DFT results

Formula & Symmetry & System & Theory & Volume [Å³/atom] & experiment \\
\hline
ZrSiC₂ & P3m1, No. 156 & - & MACE-MPA-0 (machine-learned potential) & 14 & - \\
Cs4F2ICl & P4/mnc & - & DFT-PBEsol & 36 & - \\
BiSb₃Se₃Te₃ & Cm, No. 8 & - & PBE+D3(BJ) & 29 & - \\
BaNi₂AsSb & I4mm, No. 107 & - & MACE-MPA-0 (machine-learned potential) & 22 & - \\
B1 InN & - & - & r2SCAN+SOC & 13 & InN (P63mc): volume 15.39 Å³/atom (diffraction) \\
YBiTe₃ & R3m, No. 160 & - & PBE+D3(BJ) & 33 & - \\
ordered SnS₁.₅Te₀.₅ & P3m1, No. 156 & -2.4% (0001) biaxial strain & PBE+D3(BJ) & 24 & - \\
PbAl₂HfO₆ & I4̄2m, No. 121 & - & DFT (r2SCAN) & 10 & - \\
Ag & Im-3m & - & GFN1-xTB (tight binding) & 19 & Ag (Fm-3m): volume 16.87 Å³/atom (diffraction) \\
ordered W₀.₁₂₅Mo₀.₈₇₅N & P3m1, No. 156 & - & DFT-PBEsol & 10 & - \\
GeSb₂SeTe₃ & Imm2, No. 44 & - & PET-OMAD-S (machine-learned potential) & 30 & - \\
ordered BaZr₀.₅Ti₀.₅O₃ & P4/mmm, No. 123 & +1.2% uniaxial strain parallel to [110] & rigid-ion Morse (force field) & 14 & - \\
ordered Sn₀.₂₅Si₀.₇₅O₂ & Cmmm, No. 65 & +1.2% uniaxial strain parallel to [100] & SCAN & 9 & - \\
Hg2SSe & P3m1 & - & Stillinger-Weber (force field) & 27 & - \\
Ti₂CN & P4/mmm, No. 123 & +1.6% uniaxial strain parallel to [100] & DFT-PBE & 10 & - \\
Dy3Co2Ge3 & Cmcm & - & DFT-PBE & 19 & - \\